PBE+rVV10L run on TiRuCoNi (F-43m) finished: cell volume per atom = 13 A^3/atom
PET-MAD-S 1.6 (machine-learned potential) run on Hf2TaNbC4 (P2/m) finished: cell volume per atom = 12 A^3/atom
DFT-PBEsol run on Ni3Cu3In2 (Pmm2) finished: cell volume per atom = 13 A^3/atom
rev-vdW-DF2 run on LuIn3 (Pm-3m) finished: cell volume per atom = 24 A^3/atom; vs experiment: volume = 23.59 Å³/atom (diffraction)
DFT-PBEsol run on zirconium monotelluride (ZrTe) (Fm-3m) finished: cell volume per atom = 24 A^3/atom; vs experiment: ZrTe (P-6m2): volume = 23.63 Å³/atom (diffraction)
DFT-r2SCAN run on CSiO4 (I4_1md), -2.4% uniaxial strain along [110] finished: cell volume per atom = 9 A^3/atom
revPBE run on Co2FeMg (Fm-3m) finished: cell volume per atom = 13 A^3/atom
GFN1-xTB (tight binding) run on β-trisilicon tetranitride, +2% uniaxial strain along [0001] finished: cell volume per atom = 11 A^3/atom; vs experiment: unstrained Si3N4 (P63/m): volume = 10.39 Å³/atom (200 K, diffraction)
DFT-PBE run on PdAu (I4/mmm) finished: cell volume per atom = 17 A^3/atom
SevenNet-l3i5 (machine-learned potential) run on monoclinic wolframite scandium orthoniobate finished: cell volume per atom = 12 A^3/atom
DFT-PBE run on KNi2PBr (I4mm), at 1 GPa finished: cell volume per atom = 20 A^3/atom
DFT (LDA) run on disilver sulfide (Ag2S) (P4_32_12) finished: cell volume per atom = 19 A^3/atom; vs experiment: Ag2S (P21/c): volume = 18.90 Å³/atom (diffraction)
PET-OMat-S (machine-learned potential) run on In4PAs2Sb (Pmm2) finished: cell volume per atom = 30 A^3/atom
DFT-PBE run on Cu2NiS3 (P-6m2) finished: cell volume per atom = 17 A^3/atom
SevenNet-l3i5+D3(BJ) (machine-learned potential) run on GaAl2P3 (Imm2) finished: cell volume per atom = 20 A^3/atom
DFT-PBE run on ordered Ga1.5Al0.5NAs (P3m1) finished: cell volume per atom = 17 A^3/atom